crystal  symmetry  system  lab value  method  remark  result
titanium nitride fluoride  No. 216  -  -  rSCAN  -  calculated lowest direct bandgap 2.604 eV
CdZnTe2  P3m1  -3% uniaxial strain along [11-20], other dimensions held  -  MACE-MPA-0 (machine-learned potential)  -  lowest Γ-point phonon frequency excluding acoustic modes (imaginary reported as negative) 32.42 cm-1
Ge₃SiO₈  No. 148  -2% biaxial strain parallel to (101̄0)  -  PBEsol  -  volume per atom 8.1 A^3/atom
AlB2-type HfB2  P6/mmm  -1.6% uniaxial strain along [0001]  unstrained HfB2 (AlB2 type, P6/mmm): density = 11.2 g/cm³ (X-ray density); unstrained HfB2 (P6/mmm): a = 3.142, c = 3.476 Å  r²SCAN  -  lattice constant a 3.144 Å; lattice parameter c 3.422 Å; density ρ 11.35 g/cc; average nearest-neighbor distance 2.041 Å; minimum first-shell coordination distance d_min of Hf 2.494 Å; maximum first-shell bond length around hafnium 2.494 Å
HfTi₂CN₂  No. 139  uniaxial [001] strain of -1.5%  -  PBEsol  -  volume per atom 10.3 A^3/atom
Hg₄SeTe₃  No. 215  uniaxial [111] strain of -3.6%  -  PBE0  doubtful: the step to a band edge, which was taken from another method's bands, may not hold here  calculated E_gap 0.83 eV
wurtzite GaP  P63mc  -1% uniaxial strain along [11-20]  GaP (P63mc): a = 3.839, c = 6.34 Å (nanostructure, powder X-ray diffraction); unstrained GaP (zinc blende, F-43m): density = 4.138 g/cm³  PBEsol  -  lattice constant a 3.829 Å; lattice parameter c 6.323 Å; density ρ 4.192 g/cc; average nearest-neighbor distance 2.343 Å; minimum first-shell coordination distance d_min of P 2.343 Å; maximum first-shell bond length around phosphorus 2.360 Å
Cu₂CdAuCe₄  No. 47  -  -  PBE  -  density of states N(E) averaged over approximately EF ± 0.2 eV 2.205 states/eV per atom
O3-sodium chromite  No. 166  -  -  MACE-MPA-0 (machine-learned potential)  not the ground state; without LO-TO splitting  maximum zone-center phonon frequency (no LO-TO splitting) 497 cm-1
rutile chromium dioxide  -  -  -  PBE  -  density of states N(E) averaged over approximately EF ± 0.2 eV 0.241 states/eV per atom; spin polarization around the Fermi energy 100 %
MgPb2Zn3Se6  P31m  -  -  HSE06  -  calculated E_gap 1.17 eV
SnAgNa₂  No. 194  -  -  MACE-MPA-0 (machine-learned potential)  -  lowest Γ-point phonon frequency excluding acoustic modes (imaginary reported as negative) 34.50 cm-1
NbWSSe3  P3m1  -  -  GFN1-xTB (tight binding)  -  density of states N(E) averaged over approximately EF ± 0.2 eV 0.784 states/eV per atom; Hill shear modulus 15.00 GPa; Young's modulus (Voigt–Reuss–Hill average) 41.06 GPa; elastic constant C11 112.9 GPa; elastic constant C12 37.62 GPa; elastic constant C13 19.24 GPa
NbO2  I41/a  +0.75% biaxial strain in the (001) plane  -  MACE-MPA-0 (machine-learned potential)  -  strain energy per atom 1.071 meV per atom; mean biaxial stress (tension positive) 1.891 GPa
Ga6N5P  P3m1  -  -  PET-OMAD-S (machine-learned potential)  -  bulk modulus 152 GPa
θ-Al2Cu  I4/mcm  -  volume = 14.96 Å³/atom (diffraction)  PBEsol  -  volume per atom 14.5 A^3/atom
hafnium titanate  No. 115  -  HfTiO4 (orthorhombic, Pbcn): optical gap = 3.42 eV (nanostructure, nanocrystalline sputtered film, allowed indirect transition, optical transmission)  revTPSS  -  calculated E_gap 2.42 eV
Al₆P₅N  No. 157  -  -  PET-OMAD-S (machine-learned potential)  -  ΔHf -0.65 eV atom⁻¹
B8 aluminum arsenide  -  -  AlAs (cubic, F-43m): density = 3.76 g/cm³ (300 K)  PBE  -  lattice constant a 3.793 Å; lattice parameter c 5.980 Å; density ρ 4.542 g/cc; average nearest-neighbor distance 2.652 Å; minimum Al–neighbor distance d_min 2.652 Å
B2 iron monoaluminide  -  +1.2% biaxial strain parallel to (001)  unstrained FeAl (Pm-3m): density = 5.6 g/cm³  PBE  -  density ρ 5.729 g/cc; average nearest-neighbor distance 2.499 Å; minimum first-shell coordination distance d_min of Al 2.499 Å; maximum first-shell bond length around aluminum 2.499 Å; strain perpendicular to the (001) plane -1.235 %
SnAg₆Sb  No. 25  +2% biaxial strain parallel to (001)  -  PBEsol  doubtful  strain energy per atom 5.491 meV per atom
ZrY₂O₅  No. 62  -  -  MACE-MPA-0 (machine-learned potential)  -  ΔHf -3.60 eV atom⁻¹
double perovskite AgRb₂SbCl₆  -  -  -  PBE  -  volume per atom 31.0 A^3/atom
PtPdSe₄O₁₀  No. 2  -  -  PBE0@PBE  -  calculated E_gap 2.99 eV
Al₂GaAs₃  No. 156  using the GaAl₂P₃ cell parameters  -  GW (G₀W₀@PBE)  -  calculated E_gap 1.81 eV
In₃PAsSb  No. 8  -  -  PET-MAD-S 1.6+D3(BJ) (machine-learned potential)  -  bulk modulus 56 GPa
H₄MnO₂Br₂  No. 12  uniaxial [010] strain of +1%  -  r2SCAN+rVV10  not the ground state  largest atomic spin magnetic moment 4.539 μB
PtTiSi  No. 62  -3% biaxial strain parallel to (001)  -  PBEsol  -  maximum first-shell bond length around platinum 3.054 Å; strain perpendicular to the (001) plane 2.456 %
TaTiC₂  No. 123  uniaxial [100] strain of -1%  -  r²SCAN  without LO-TO splitting  maximum zone-center phonon frequency (no LO-TO splitting) 624 cm-1
TiWSi₂  No. 25  +2% biaxial strain parallel to (001)  -  r²SCAN  -  density of states N(E) averaged over approximately EF ± 0.2 eV 0.359 states/eV per atom; Fermi velocity averaged over the Fermi surface 6.546 10⁵ m/s; mean biaxial stress (tension positive) 6.043 GPa
ScAlO3  R3c  -  ScAlO3 (Pnma): volume = 9.30 Å³/atom (293 K, diffraction)  PBEsol  -  volume per atom 9.8 A^3/atom
zinc blende germanium carbide  -  +3% biaxial (001) strain at constant perpendicular cell length  -  GLLB-SC  -  electron effective mass 0.34 mₑ